Q: What does MS2 give for VTiSiC3 in P3m1, #156 (applied [11-20]–[1-100] shear of +1.2%)?
A: The density of states within about 0.2 eV of the Fermi energy is 0.349 states/eV per atom.

Q: What does DFT-HSE06 give for MgTiPdIn in F-43m, #216 (constrained to the MgScPdIn lattice)?
A: The density of states within about 0.2 eV of the Fermi energy is 0.430 states/eV per atom and the mean Fermi velocity ⟨v_F⟩ is 4.930 10⁵ m/s.

Task: estimate the HISS result for BaSrCu in I4mm, #107.
Answer: density of states within about 0.2 eV of the Fermi energy 0.933 states/eV per atom and mean Fermi velocity ⟨v_F⟩ 3.925 10⁵ m/s

Task: estimate the DFT (LDA) result for PtAg3 in Pm-3m, #221.
Answer: density of states within about 0.2 eV of the Fermi energy 0.344 states/eV per atom and mean Fermi velocity ⟨v_F⟩ 8.394 10⁵ m/s

Task: estimate the DFT-r2SCAN result for Sr2Au2ZnSi5 in Amm2, #38 ([100] axis strained uniaxially by +1%).
Answer: density of states within about 0.2 eV of the Fermi energy 0.346 states/eV per atom, strain energy 0.364 meV per atom and longitudinal stress in uniaxial tension (+) or compression (−) 0.707 GPa

Q: What does DFT-HSE06 give for Zr2NbIr in Ama2, #40?
A: The density of states within about 0.2 eV of the Fermi energy is 0.771 states/eV per atom.

Q: What does HISS give for L12 TiPd3 ((111) in-plane biaxial strain of +0.75%) (remark: doubtful: the average over energy may be far from the value at the Fermi level itself, and can even change the other way)?
A: The density of states within about 0.2 eV of the Fermi energy is 0.301 states/eV per atom.

Task: estimate the TPSS result for In3BP3Sb in P3m1, #156.
Answer: density of states within about 0.2 eV of the Fermi energy 0.198 states/eV per atom

Task: estimate the optB88-vdW result for Cd5Cu in P-3m1, #164.
Answer: density of states within about 0.2 eV of the Fermi energy 0.315 states/eV per atom

Q: What does DFT (LDA) give for L12 Ni3Co in Pm-3m (+2.4% biaxial strain in the (001) plane)?
A: The density of states within about 0.2 eV of the Fermi energy is 1.524 states/eV per atom, the mean Fermi velocity ⟨v_F⟩ is 2.158 10⁵ m/s, the electron spin polarization in an energy window around E_F is -78.70 %, the maximum site-projected spin moment is 1.593 Bohr magnetons, the strain energy is 10.08 meV per atom and the half-trace of the in-plane stress tensor (compression negative) is 6.429 GPa.
Measurements on unstrained Ni3Co (alloy, Fm-3m) find an ordered moment of 1.9 μB (for Co, neutron diffuse scattering).

Q: What does DFT (LDA) give for CaY2InN in P4/mmm, #123?
A: The density of states within about 0.2 eV of the Fermi energy is 0.249 states/eV per atom.

Task: estimate the HSE12+SOC result for HfSnSe2Te2 in C2/m, #12.
Answer: density of states within about 0.2 eV of the Fermi energy 0.335 states/eV per atom